Crystal	Space group	Case	Functional	Calculated Eg^dir [eV]	experiment
Al3In3PAs5	No. 8	uniaxial strain ε = -3% along [001]	DFT-PBEsol	0.650	-
cubic perovskite HfPbO3	-	-	hybrid DFT (HSE06)	3.554	HfPbO3 (perovskite, Pbam): band gap 3.4 eV (optical measurement)